crystal; case; measured; method; volume [Å³/atom]
21R-SiC; +4.5% strain applied along the [1-100] axis; unstrained SiC (P3m1): volume 10.33 Å³/atom (diffraction); MEAM (force field); 10.6